In the lab, NaNiO2 (C2/m) shows a volume of 9.98 Å³/atom (diffraction). With PET-OMat-S (machine-learned potential), we obtain for NaNiO2 [P-1] a mean atomic volume of 10.2 Å³ per atom.
With PET-OMat-S (machine-learned potential), we obtain for Be4La2YScO10 [P1] a mean atomic volume of 11.2 Å³ per atom.
With DFT (LDA), we obtain for InTaAs2I2 [Pm] (at 1 GPa) a mean atomic volume of 25.4 Å³ per atom.
With GFN1-xTB (tight binding), we obtain for AlB3N4 [Imm2] (remark: doubtful: it relaxed to a cell whose proportions differ from the given one's by over 8%) a mean atomic volume of 11.5 Å³ per atom.
With PET-OMat-S (machine-learned potential), we obtain for RhCo7 [C2/m] (+1% uniaxial strain along [001]) a mean atomic volume of 11.4 Å³ per atom.
Experiment gives unstrained SiO2 (Fd-3m) a volume of 15.04 Å³/atom (diffraction). Calculations on high cristobalite (SiO2) (+1.2% uniaxial strain along [001]) with non-SCC DFTB (tight binding) yield a mean atomic volume of 16.2 Å³ per atom.
Calculations on PbMoO3 [Pm-3m] (at 20 GPa) with LAK yield a mean atomic volume of 12.2 Å³ per atom.
When PtTi (Pm-3m) is measured, the volume is 16.26 Å³/atom (diffraction). Calculations on PtTi [P4/mmm] with MACE-MPA-0 (machine-learned potential) yield a mean atomic volume of 15.9 Å³ per atom.
Calculations on K2TaNbO6 [Pm] (-2.25% biaxial strain in the (001) plane) with DFT (r2SCAN) yield a mean atomic volume of 12.7 Å³ per atom.
With DFT (PBEsol), we obtain for CrTiCN [Cm] (at 3 GPa) a mean atomic volume of 8.9 Å³ per atom.
With GFN1-xTB (tight binding), we obtain for Si7Ge [P-43m] (-1.2% biaxial strain in the (001) plane) a mean atomic volume of 22.0 Å³ per atom.
Experimentally, unstrained Sr2CuO3 (Immm) has a volume of 14.54 Å³/atom (diffraction). Calculations on Sr2CuO3 [Immm] (-0.8% biaxial strain in the (001) plane) with DFT (PBE) yield a mean atomic volume of 14.8 Å³ per atom.